Simulation summary

Sn3GeSi12 in Cm, neutral tin on the silicon site (site 11 of 12), 32-atom cell, μi = μi(pure element)
functional: DFT-LDA
remark: doubtful: it includes the strain energy of another functional's geometry
formation energy: 0.00 eV

LaNi2Ga in R-3m, (11-20) surface, 12.4 Å film
functional: r2SCAN+rVV10
work function: 3.63 eV

Y2I3 in C2/m, neutral missing yttrium atom (9-fold site), 30-atom simulation cell, I-rich chemical potentials
functional: MACE-MPA-0+D3(BJ) (machine-learned potential)
formation energy: -1.94 eV

anti-ReO3-type sodium nitride
functional: GGA-PBEsol
volume: 26.1 Å³ per atom
observed: volume = 26.37 Å³/atom (293 K, diffraction)

InAl2P3 in P3m1, Zn substituting for Al (site 4 of 4), 1 in 16
functional: r2SCANh
calculated gap between filled and empty levels: 0.000 eV

Hf4Zr4C4N in C2/m
functional: BEEF-vdW
calculated band gap: 0.00 eV

RhGa4 in P-421c, (001) face, 9.7-Å-thick slab
functional: HSE12
calculated band gap: 0.00 eV

Mg6ZnAl in Cmmm
functional: GGA-PBEsol
volume: 20.2 Å³ per atom

AgCd2AlO4 in I-42m, (100) face, 12.6-Å-thick slab
functional: r2SCAN meta-GGA
electron affinity: 6.27 eV

TiAuIn2 in P4/mmm, neutral missing titanium atom, 32-atom cell, μi = μi(pure element)
functional: r2SCAN meta-GGA
formation energy: 0.77 eV

Pb3Sn2S3Se2 in I4mm, (110) face, 11.8-Å-thick slab
functional: r2SCAN meta-GGA
surface energy: 0.09 J/m²

Ba3Pd4Au4 in I-42m
functional: r2SCAN meta-GGA
remark: doubtful: the average over energy may be far from the value at the Fermi level itself, and can even change the other way
density of states within about 0.4 eV of the Fermi level: 0.228 states/eV per atom

RuCo6 in R-3m, iron-for-cobalt substitution (site 3 of 3), 16.7% Fe-doped
functional: SOGGA
density of states within about 0.4 eV of the Fermi level: 1.296 states/eV per atom
spin polarisation near the Fermi level: -36.58 %
net spin moment of the cell: 9.964 μB
largest spin moment on one atom: 2.437 μB

BeZnTe2 in P3m1, (11-20) face, 6.2-Å-thick slab
functional: HSE12s
remark: doubtful: it includes the strain energy of another functional's geometry
surface energy: 0.29 J/m²

CaAuGa in C2/m, (110) face, 7.8-Å-thick slab
functional: r2SCAN meta-GGA
work function: 4.34 eV

Sc2PdCu in P4/mmm, (110) face, 4.6-Å-thick slab
functional: HSE06 hybrid DFT
calculated band gap: 0.00 eV

Sc3Rh4Ga in R-3m, aluminum-for-gallium substitution, 1/4 substitution
functional: HSE06 hybrid DFT
substitution energy: -0.46 eV

ScHfPd4Pt2 in P-4m2
functional: GGA-PBEsol
volume: 15.4 Å³ per atom

Sn2PtSe6 in P-31m, sheet, 2 layers
functional: r2SCAN+rVV10
ionization energy: 6.21 eV

PdNb2S6 in C2/m
functional: r2SCAN+D3(BJ)
volume: 19.2 Å³ per atom

chalcopyrite AgGaSe2 in I-42d, Cu substituting for Ag, 1 in 10
functional: mBEEF
calculated widest gap near the Fermi level: 0.779 eV
calculated gap between filled and empty levels: 0.779 eV
observed: undoped AgGaSe2 (chalcopyrite, I-42d): band gap = 1.8 eV (298 K, direct)

Sr2Pd4CuGe3 in P-4m2, neutral Pd vacancy (site 2 of 3), 30-atom cell, from the pure elements
functional: HSE06 hybrid DFT
remark: doubtful: it includes the strain energy of another functional's geometry
formation energy: 1.80 eV

Ga2SeTe2 in Cc, arsenic-for-selenium substitution, 1/6 substitution
functional: r2SCAN+D3(BJ)-ATM
net spin moment of the cell: 1 μB
largest spin moment on one atom: 0.412 μB

Sr5Ca2 in C2/c
functional: r2SCAN meta-GGA
density of states within about 0.4 eV of the Fermi level: 1.419 states/eV per atom